Computed values

(100) tetragonal HfSiO4 surface (space group P-421m, no. 113), 9.0 Å thin film; HSE06; calculated electronic band gap: 6.4 eV [measured: bulk HfSiO4 (amorphous): band gap 6.0 eV]
(001) orthorhombic LiMgN surface, 10.0 Å thin film; HSE06@PBE; calculated electronic band gap: 1.3 eV [measured: bulk LiMgN (alloy, Fm-3m): band gap 3.3 eV]
(010) monoclinic FeTi2S2Se2 surface (space group C2/m, no. 12), 8.4 Å thin film; r2SCAN (remark: doubtful); calculated electronic band gap: 0.0 eV
monoclinic Cu4Zn2HfTiSe8 (space group C2, no. 5); PBE; calculated electronic band gap: 0.7 eV
(0001) ilmenite-type ZnSnO3 surface (space group R-3, no. 148), 18.7 Å thin film; PBEsol+D3(BJ); calculated electronic band gap: 1.8 eV [measured: bulk ZnSnO3 (R-3): optical gap 3.7 eV (at an unstated temperature, by optical absorption)]
Ge7C (space group P-43m); PBE; calculated electronic band gap: 0.0 eV
(11-20) CuPt-ordered InAlP2 surface (space group R3m, no. 160), 6.1 Å thin film; HSE06@PBE; calculated electronic band gap: 1.3 eV [measured: In0.5Al0.5P (zincblende random alloy, F-43m): smallest direct gap 2.6 eV (film, low-temperature optical absorption)]
(110) half-Heusler TaFeSb surface (space group F-43m, no. 216), 10.5 Å thin film; PBE (remark: doubtful); calculated electronic band gap: 0.0 eV [measured: bulk TaFeSb (F-43m): band gap 0.53 eV (room-temperature FTIR reflectance)]
lanthanum iron silicide LaFeSi, film, in (100) orientation,, thickness ≈ 8 Å, indices referred to the ordered cell, Li substituted for the outermost La; PBEsol; calculated electronic band gap: 0.0 eV
monoclinic tantalum tungsten molybdenum arsenide TaWMoAs3 (space group Pm, no. 6); PBEsol; calculated electronic band gap: 0.0 eV
(010) monoclinic LiSbSe2 surface (space group Cm, no. 8), 11.4 Å thin film; PBE; calculated electronic band gap: 0.6 eV
trigonal WSSe (space group P-3m1, no. 164), nanosheet, 2 monolayers; PBE0@PBE; calculated electronic band gap: 2.5 eV [measured: WSSe (P3m1): optical gap 1.89 eV (film, 1 layer, 4 K, reflectance contrast and photoluminescence)]
orthorhombic vanadium tin oxide VSn3O8 (space group Immm, no. 71); HSEsol; calculated electronic band gap: 3.0 eV
CuSn4, (110) film, about 8 Å thick, with Au for the outermost Sn; PBEsol; calculated electronic band gap: 0.0 eV
CdI2-type HfSe2; HSE06; calculated electronic band gap: 0.9 eV [measured: band gap 1.13 eV (CdI2 type, indirect, optical absorption)]
(100) TlSe-type TlInS2 surface (space group I4/mcm, no. 140), 11.6 Å thin film; PBEsol; calculated electronic band gap: 0.9 eV [measured: bulk TlInS2 (C2/c): band gap 2.2 eV (indirect)]
monoclinic hafnium zirconium sulfide HfZrS4 (space group C2/m, no. 12), nanosheet, 4 monolayers; HSE06@PBE; calculated electronic band gap: 1.9 eV
(100) tetragonal scandium tantalum oxide ScTaO4 surface (space group I-4m2, no. 119), 5.9 Å thin film; PBEsol; calculated electronic band gap: 2.2 eV
tetragonal potassium silver titanium telluride K2Ag2TiTe4 (space group P42/mcm, no. 132); r2SCAN; calculated electronic band gap: 1.0 eV
rhombohedral InGaSSe (space group R3m, no. 160); HSE03; calculated electronic band gap: 1.1 eV
(10-10) hexagonal Si2CGe surface (space group P63mc, no. 186), 11.8 Å thin film; PBEsol; calculated electronic band gap: 0.0 eV
(110) monoclinic H4FeO2Cl2 surface (space group C2/m, no. 12), 17.3 Å thin film; PBE (remark: doubtful); calculated electronic band gap: 0.0 eV
trigonal K3S2O (space group P3, no. 143); HSE06@PBE; calculated electronic band gap: 2.7 eV
(001) orthorhombic tantalum niobium carbide Ta2NbC3 surface (space group Immm, no. 71), 4.7 Å thin film; LDA; calculated electronic band gap: 0.0 eV
BiSbSTe2 (space group R3m); HSE06@PBE; calculated electronic band gap: 0.2 eV
SrCO3 (space group Pnma); PBE; calculated electronic band gap: 4.6 eV
(001) B1 InP surface, 16.4 Å thin film; vdW-DF-cx; calculated electronic band gap: 0.0 eV [measured: InP (phase not stated): band gap 1.35 eV (p-type layer)]
orthorhombic WMoSe3Te (space group Pmc21, no. 26), nanosheet, 2 monolayers; optB88-vdW; calculated electronic band gap: 0.9 eV
orthorhombic SnGeSi8C10 (space group C222, no. 21); GFN1-xTB (tight binding); calculated electronic band gap: 2.0 eV
(11-20) rhombohedral sodium lithium chloride NaLiCl2 surface (space group R-3m, no. 166), 11.3 Å thin film; HSE06@PBE; calculated electronic band gap: 6.0 eV
Ag (space group Fm-3m), (111) surface, 16.8 Å film; LDA; calculated electronic band gap: 0.0 eV [measured: bulk Ag (Fm-3m): band gap 0 eV (a metal, no gap)]
(010) monoclinic hafnium zirconium oxide HfZrO4 surface (space group Pc, no. 7), 10.1 Å thin film; HSE06@PBE; calculated electronic band gap: 5.2 eV